| formula | symmetry | system | measured | method | remark | result |
|---|---|---|---|---|---|---|
| LaYAl2O6 | R32 | Al_{Y}× center, 40-atom supercell, referenced to the pure elements | - | GGA-PBEsol | - | formation energy E_f 4.2 eV |
| YIn2AlN4 | Cm | - | - | vdW-DF | - | calculated band-gap energy 1.5 eV |
| TiRuGe | - | (001)-oriented film, film thickness ~12 Å, plane indexed on the ordered lattice, Ta replacing the outermost Ti atoms | - | DFT-LDA | - | electron work function 4.0 eV |
| MgCd4Se2Te3 | I-4m2 | - | - | GGA-PBEsol | - | atomic volume 31 Å^3/atom |
| LiAg2 | P2/m | (001) slab, 20.2 Å thick film | - | DFT-LDA | - | average nearest-neighbor distance ⟨d_NN⟩ 2.686 Å; film thickness (nucleus to nucleus) 19.07 Å; minimum nearest-neighbour distance 2.548 Å |
| NbW2MoSi8 | Cmmm | - | - | GGA-PBEsol | - | bulk modulus K 216 GPa |
| A15 Nb3Ga | Pm-3n | - | a = 5.163 Å | GGA-PBE | - | a-axis lattice constant 5.176 Å |
| zincblende TaC | - | B_{C} center, 1 of 16 replaced | - | GGA-PBEsol | doubtful: it includes the strain energy of another functional's geometry | substitutional energy 1.2 eV |
| ZnO | F-43m | Li_{i}× center, in the zinc-rich limit, using a cell of 32 atoms | - | GGA-PBE | - | formation energy E_f -0.5 eV |
| Ge2N2O | Imm2 | (110) slab, 11.8 Å thick film | - | PET-MAD-S 1.6 (machine-learned potential) | - | γ_surf 1.8 J m-2 |
| ordered FeSe0.5Te0.5 | Pmmn | (100) slab, 5.8 Å thick film | - | GGA-PBEsol | doubtful | spin polarization near the Fermi level -44.72 % |
| BaSi | Cmcm | (100) surface, 9.9 Å film | - | SCAN | - | N(E) within ~0.2 eV of E_F 0.693 states/eV per atom |